Calculated properties

Task: estimate the r2SCAN+U result for Cs3Fe3Ru2O12 [P1, No. 1].
Answer: volume 16.4 Å³/atom

Q: What does r2SCAN+U give for Mg4Mn5(AsO4)6 [I-4]?
A: The volume is 11.8 Å³/atom.

Task: estimate the r2SCAN meta-GGA result for Si3(PO4)N3 [R3m, No. 160].
Answer: volume 9.5 Å³/atom

Q: What does r2SCAN+U give for Ni2MnO4 [Imma]?
A: The volume is 10.1 Å³/atom.

Task: estimate the r2SCAN+D4 result for H4S3O6Cl6 [C2, No. 5].
Answer: volume 16.8 Å³/atom

Q: What does DFT (PBE) give for La2MnFeO6 [P21/c]?
A: The volume is 12.0 Å³/atom.

Q: What does r2SCAN meta-GGA give for CsAs [C222_1, No. 20]?
A: The volume is 40.0 Å³/atom.
In experiments on CsAs (P-62m), the volume is 37.44 Å³/atom (diffraction).

Q: What does r2SCAN meta-GGA give for skutterudite YRu4P12?
A: The volume is 15.3 Å³/atom.

Task: estimate the r2SCAN meta-GGA result for K2TiP2 [P-4m2, No. 115].
Answer: volume 26.2 Å³/atom

Task: estimate the DFT (PBE) result for ZnNiMn2O6 [R3].
Answer: volume 9.8 Å³/atom

Q: What does DFT (PBE) give for EuMo6S8 [R-3]?
A: The volume is 18.8 Å³/atom.
In experiments on EuMo6S8 (R-3), the volume is 18.62 Å³/atom (112 K, diffraction).

Q: What does r2SCAN meta-GGA give for NbCoB2 [Pnma, No. 62] (spin-unpolarized)?
A: The volume is 9.5 Å³/atom.
Measurements on NbCoB2 (Pnma) find a volume of 9.72 Å³/atom (diffraction).

Q: What does r2SCAN+U give for Na7Mn2Cl8F3 [R-3m, No. 166]?
A: The volume is 20.4 Å³/atom.

Q: What does r2SCAN meta-GGA give for LaMnFeSi2 [I-4m2, No. 119]?
A: The volume is 17.7 Å³/atom.

Task: estimate the r2SCAN meta-GGA result for Ba2Mn3CoAs4 [C2/c, No. 15].
Answer: volume 22.8 Å³/atom

Q: What does r2SCAN meta-GGA give for La2TiH2O4 [I4/mmm]?
A: The volume is 12.4 Å³/atom.

Q: What does r2SCAN meta-GGA give for CaTiTeO6 [Pc, No. 7]?
A: The volume is 12.1 Å³/atom.

Q: What does r2SCAN+rVV10 give for GaHfTaO6 [P312, No. 149]?
A: The volume is 11.2 Å³/atom.

Q: What does r2SCAN meta-GGA give for ordered Na0.5Li0.5BaF3 [P2_1/c, No. 14]?
A: The volume is 14.0 Å³/atom.

Task: estimate the r2SCAN+rVV10 result for NaZn13-type LaCu13.
Answer: volume 13.3 Å³/atom

Task: estimate the r2SCAN meta-GGA result for P2S3 [I2_13, No. 199] (spin-unpolarized).
Answer: volume 38.2 Å³/atom

Q: What does HSE06 hybrid DFT give for Ra2ThO4 [Pbam, No. 55]?
A: The volume is 20.3 Å³/atom.

Task: estimate the r2SCAN+U result for FeVO3 [Cmcm, No. 63].
Answer: volume 14.4 Å³/atom

Q: What does r2SCANh give for HgSO4 [C2/c]?
A: The volume is 13.6 Å³/atom.
Experimentally, HgSO4 (Pmn21) has a volume of 12.59 Å³/atom (diffraction).